formula; space group; system; functional; remark; result; experimental value
Cd6S5Se; P3m1; -; WC; -; computed band gap E_g 0.65 eV; -
indium aluminum oxide (InAlO3); R32; constrained to the GaAlO3 lattice; HSE06@PBE; -; computed band gap E_g 5.48 eV; -
niobium titanium oxide (NbTi3O8); P2/m; -; PBEsol; doubtful; D(E) averaged from about 0.4 eV below to about 0.4 eV above E_F 0.324 states/eV per atom; -
silver copper chloride (AgCuCl2); P3m1; (0001) plane strained biaxially by +3.6%, remaining dimensions unchanged; GFN1-xTB (tight binding); -; "E(ε) − E(0) 17.03 meV per atom; mean biaxial stress (tension positive) 3.008 GPa"; -
ordered Hf0.5Zr0.5S2; P2_1/m; -; PBE; -; V/N 20.4 Å³/atom; -
stannite CZGSe; -; -; PBEsol; -; computed band gap E_g 0.00 eV; Cu2ZnGeSe4 (phase not stated): band gap = 1.63 eV (direct)
ordered SnS1.75Se0.25; Cm; under biaxial strain of +3% in the (100) plane; PBE+D3(BJ); -; "a-axis lattice constant 13.07 Å; lattice parameter b 3.801 Å; c lattice constant 13.15 Å; density 4.573 g/cm3; mean nearest-neighbour (NN) spacing 2.619 Å; minimum distance from Se to its nearest neighbors 2.723 Å"; -
GeO2 (germanium oxide); I4_1/amd; -; r2SCAN; -; computed band gap E_g 3.06 eV; GeO2 (rutile, P42/mnm): optical gap = 5.35 eV (direct-allowed transition)
HfSeTe; -; freestanding sheet, both in-plane lattice constants changed by +3.6%; HSE06; -; ionization potential (IP) 5.46 eV; -
In-Ag-Sn compound In2Ag3Sn2; C2/m; -; PET-OMat-S (machine-learned potential); -; lowest zone-centre optic mode frequency (negative when imaginary) 20.36 cm⁻¹; -
Sr2Pb2As3Cl3; Cm; -; MACE-MPA-0 (machine-learned potential); -; compression modulus 23 GPa; -
Pb2HfTiO6; Pmm2; -1% biaxial strain in the (001) plane; PBE; -; V/N 13.9 Å³/atom; -
Mn-Sn compound Mn3Sn; P6_3/mmc; -; PBEsol; -; "D(E) averaged from about 0.2 eV below to about 0.2 eV above E_F 0.961 states/eV per atom; spin polarization near the Fermi level 12.61 %; largest local magnetic moment (spin contribution) 1.648 Bohr magnetons"; ordered moment = 3 μB (hexagonal, AB-stacked breathing kagome, for Mn, neutron diffraction)
Mn-Co-Pt compound MnCoPt; P3m1; -; MACE-MPA-0 (machine-learned potential); doubtful; V/N 13.4 Å³/atom; -
NaCl-type tin arsenide; -; -; PBE; -; V/N 24.8 Å³/atom; -
tetragonal zirconium oxysulfide; P4/nmm; [110] axis strained uniaxially by -2%; PBEsol; -; "E(ε) − E(0) 4.911 meV per atom; uniaxial stress (tension positive) -5.824 GPa"; -